Computed values

* Co2FeAl (space group I4/mmm): r2SCAN+rVV10 net magnetic moment 1.26 μB/atom; vs experimental value: Co2FeAl (Fm-3m): saturation moment per atom = 1.175 μB (polycrystal, 10 K, M-H loop)
* Co2Ge(1 0 0) surface (space group Pnma), 9.9 Å film: r2SCAN meta-GGA net magnetic moment 0.96 μB/atom
* L12 Fe3Pt(3 1 1) surface, 6.6 Å film: DFT-LDA net magnetic moment 2.22 μB/atom
* AmCl3 (space group P63/m), (0001) surface, 4.1 Å film: DFT (PBEsol) net magnetic moment 1.50 μB/atom
* FeCo5Al4 (space group P4/mmm): DFT (PBEsol) net magnetic moment 0.51 μB/atom
* Ba2CoN2, (001) film, about 13 Å thick (on the ordered crystal's own axes), with O for the outermost N: PBEsol+SOC net magnetic moment 0.40 μB/atom
* Mn2B(1 0 0) surface (space group I4/mcm), 5.0 Å film: r2SCAN meta-GGA net magnetic moment 1.71 μB/atom
* TiAu2Cu(1 1 0) surface (space group P4/mmm), 6.3 Å film: HSE06 hybrid DFT (remark: doubtful) net magnetic moment 0.31 μB/atom